First-principles data

When the point defect Zr(Ca) in Ca4AlSn3 (C2/c) (1 in 16) is calculated with DFT (r2SCAN), the energy of substitution is 1.5 eV.
We ran DFT (PBEsol) on GaAl3Sb2As2 (Amm2) and found that its bulk modulus K is 61 GPa.
We ran DFT (PBEsol) on the point defect Sn(Mg) (11-fold site) in Mg4Ag2Cu (R-3m) (1 in 16) and found that its energy of substitution is -0.2 eV.
When Zn4SeSTe2 (I-4) is calculated with DFT (PBEsol), the bulk modulus K is 60 GPa.
When the neutral point defect V(O) (site 4 of 6) in a sheet of HBiSe2O6 (30-atom cell) is calculated with hybrid DFT (HSE06), the vertical distance between the top and bottom atoms is 4.999 Å, the mean radial displacement of the defect's first coordination shell (positive outward) is -0.399 Å and the max. displacement of host atoms is 0.642 Å.
We ran hybrid DFT (HSE06) on the point defect Co(Pt) in SrMgHfPt2 (I-4m2) (1 in 10) and found that its average DOS within approximately ±0.4 eV of the Fermi level is 0.477 states/eV per atom.
We ran r2SCAN-L on Y6GaTe5 (C2/m) and found that its average DOS within approximately ±0.4 eV of the Fermi level is 0.444 states/eV per atom.
We ran DFT (PBEsol) on the (10-11) Zn2InSb2 surface (P-3m1) (13.4 Å film) and found that its surface energy per unit area is 0.4 J/m2.
We ran r2SCAN+D3(BJ) on the point defect Mo(W) in WRh6Sn (P4/mmm) (1 in 4) and found that its average DOS within approximately ±0.4 eV of the Fermi level is 0.623 states/eV per atom.
We ran hybrid DFT (HSE06) on the point defect Bi(Sb) in Ca2Au2PSb (P3m1) (1 in 9) (remark: doubtful) and found that its average DOS within approximately ±0.4 eV of the Fermi level is 0.134 states/eV per atom.
When the (11-20) surface of In4P3As (R3m) (8.4 Å film) is calculated with HSE12, the theoretical band-gap energy is 2.1 eV.
We ran DFT (PBEsol) on Zn substituting for Ga in BaPd3Ga4 (P4/mmm) (1 in 16) and found that its energy of substitution is 0.4 eV.
When the point defect Sc(Zr) in Zr3TiWSi3 (P-6c2) (1 in 12) is calculated with r2SCAN-L, the average DOS within approximately ±0.4 eV of the Fermi level is 0.565 states/eV per atom.
We ran N12 on a neutral Al interstitial in Ni6AlTe2 (Cm) (36-atom cell, from the pure elements) (remark: doubtful: it includes the strain energy of another functional's geometry) and found that its formation enthalpy is -0.2 eV.
We ran DFT (PBEsol) on a neutral Al vacancy in Nb2Al (I4/mcm) (24-atom cell, Nb-rich) and found that its formation enthalpy is 2.6 eV.
We ran r2SCAN+D4 on the point defect Sb(Se) in CdZnSe2 (I-42d) (1 in 16) (remark: doubtful) and found that its theoretical maximum gap around the Fermi energy is 0.807 eV. When undoped CdZnSe2 (alloy, F-43m) is measured, the band gap is 2.1 eV (experimental value quoted from Adachi's 2009 compilation).
We ran hybrid DFT (HSE06) on TmAuSn (F-43m) and found that its average DOS within approximately ±0.4 eV of the Fermi level is 1.539 states/eV per atom, its spin polarization around the Fermi energy is -88.26 % and its largest single-site spin moment (m_max) is 1.725 μ_B.
We ran DFT (r2SCAN) on the point defect Ni(Bi) in kusachiite (copper bismuthate) (1 in 8) (remark: not the ground state; doubtful) and found that its energy of substitution is 1.8 eV.
We ran GAM on the (11-20) surface of YNi4ZnSn2 (R-3m) (8.4 Å film) and found that its average DOS within approximately ±0.2 eV of the Fermi level is 0.716 states/eV per atom.
We ran DFT (PBEsol) on the (100) RuRh3 surface (I4/mmm) (3.8 Å film) and found that its surface energy per unit area is 3.0 J/m2.
We ran hybrid DFT (HSE06) on Ge2Si (P-3m1) and found that its theoretical smallest direct gap is 1.105 eV.
When the point defect Se(Cl) in SrH4O2Cl2 (C2/c) (1 in 8) is calculated with r2SCAN+D3(BJ), the a is 11.95 Å, the unit-cell edge length b is 6.460 Å, the c-axis length is 6.555 Å, the average of the 2 shortest interatomic distances from the doping site is 2.241 Å and the relative change in volume per atom is 2.358 %.
We ran DFT (PBEsol) on Be2Si2AsP3 (C2) and found that its isotropic aggregate V_P is 7.890 km/s, its polycrystalline transverse sound velocity is 4.764 km/s and its elastic Debye temperature θ_D is 608.4 K.
When Sn3Ge4C (R3m) is calculated with revTPSS, the average DOS within approximately ±0.4 eV of the Fermi level is 0.195 states/eV per atom and the energy of mixing ΔE_mix (reference states: Sn3Ge5 and Sn3C5, both in space group P-43m) is 89.80 meV/atom.
We ran DFT-LDA on the neutral point defect Sb(Bi) in SrZnBiSb (C2/m) (32-atom cell, from the pure elements) (remark: doubtful: it includes the strain energy of another functional's geometry) and found that its formation enthalpy is 0.0 eV.
When the (100) TiRh2Sn surface (I4/mmm) (6.1 Å film) is calculated with hybrid DFT (HSE06), the theoretical band-gap energy is 0.0 eV.
We ran DFT-LDA on the neutral point defect V(Te) (4-fold site) in RuFeTe4 (P2/m) (24-atom cell, from the pure elements) (remark: doubtful: it includes the strain energy of another functional's geometry) and found that its formation enthalpy is 4.0 eV.
When the (100) In2STe2 surface (Imm2) (8.7 Å film) is calculated with hybrid DFT (HSE06), the IP is 6.1 eV.
We ran DFT (r2SCAN) on an ultrathin sheet of FeWO4Cl (P4/nmm) (1 layer) (remark: not the ground state) and found that its IP is 8.4 eV.
When CaTi2In4 (I4/mmm) is calculated with PET-OMat-S (machine-learned potential), the stiffness matrix element C44 is 33.53 GPa, the largest normal-mode wavenumber at the simulation cell's Brillouin-zone center is 205.6 cm^-1, the isotropic Poisson ratio (VRH) is 0.283, the isotropic aggregate V_P is 4.023 km/s, the polycrystalline transverse sound velocity is 2.214 km/s and the elastic Debye temperature θ_D is 260.2 K.
We ran rVV10 on PbGeSn2Se3Te (Amm2) and found that its largest normal-mode wavenumber at the simulation cell's Brillouin-zone center is 189.8 cm^-1.
We ran hybrid DFT (HSE06) on the (10-10) AuCu surface (R-3m) (12.2 Å film) and found that its average DOS within approximately ±0.2 eV of the Fermi level is 0.235 states/eV per atom.